{"compound": "SiH3Cl (monochlorosilane)", "space_group": "Cmc21", "method": "PET-OMat-S+D3(BJ) (machine-learned potential)", "volume [Å³/atom]": 15.8}
{"compound": "C2F6Se", "space_group": "P21/m", "system": "at 3 GPa", "method": "B3LYP", "computed bandgap energy [eV]": 4.60}
{"compound": "MnS (manganese sulfide)", "space_group": "P63mc", "system": "using the MgS cell parameters", "method": "HSE06", "average nearest-neighbor distance [Å]": 2.448, "⟨d⟩ from the Mn site to its 4 NNs [Å]": 2.450}
{"compound": "Sc6SeTe8", "space_group": "P3m1", "system": "(0001) plane strained biaxially by +2%", "method": "revPBE0", "computed bandgap energy [eV]": 1.87}
{"compound": "Ta3W3Ti2", "space_group": "Immm", "system": "at 16 GPa", "method": "HSE12", "computed bandgap energy [eV]": 0.00}
{"compound": "W2Co3Cu intermetallic", "space_group": "R-3m", "system": "using the Nb2Co3Cu cell parameters", "method": "r2SCAN", "bulk modulus B0 [GPa]": 229}
{"compound": "SrCl2 (strontium chloride)", "space_group": "Pnnm", "method": "PBEsol", "static dielectric constant": 7.3, "expt.": "SrCl2 (Fm-3m): static permittivity = 9.19 (298 K)"}
{"compound": "Ni4GeS4Se", "space_group": "R3m", "method": "PET-OMat-S (machine-learned potential)", "remark": "without LO-TO splitting", "ω_max(Γ) [cm^-1]": 261}
{"compound": "zirconium carbide (Zr6C)", "space_group": "P-31m", "method": "PBEsol", "remark": "without LO-TO splitting", "ω_max(Γ) [cm^-1]": 557}
{"compound": "WC-type zirconium monotelluride", "system": "-3% uniaxial deformation along [1-100]", "method": "PET-MAD-S 1.6 (machine-learned potential)", "volume [Å³/atom]": 24.1, "expt.": "unstrained ZrTe (P-6m2): volume = 23.68 Å³/atom (diffraction)"}
{"compound": "XeN2O4F2", "space_group": "P-1", "method": "HSE06+D3(BJ)", "volume [Å³/atom]": 16.7}
{"compound": "lithium copper tantalum sulfide (Li2CuTaS4)", "space_group": "Pc", "method": "PBEsol", "volume [Å³/atom]": 20.4}
{"compound": "Ge6Se5Te", "space_group": "C2/m", "method": "r2SCAN", "min. Ge–1NN distance [Å]": 2.564, "maximum distance from Ge to its first-shell neighbors [Å]": 3.247}
{"compound": "perovskite yttrium scandate", "system": "-3% uniaxial deformation along [001]", "method": "PBEsol", "volume [Å³/atom]": 12.0}
{"compound": "HfPdNiGa intermetallic", "space_group": "F-43m", "method": "SCAN", "density of electronic states g(E) within roughly 0.2 eV on either side of the Fermi level [states/eV per atom]": 0.603, "Fermi-surface average of vF [10⁵ m/s]": 4.211}
{"compound": "BeAg2SnTe3S", "space_group": "P1", "method": "LDA", "ΔHf [eV per atom]": -0.22}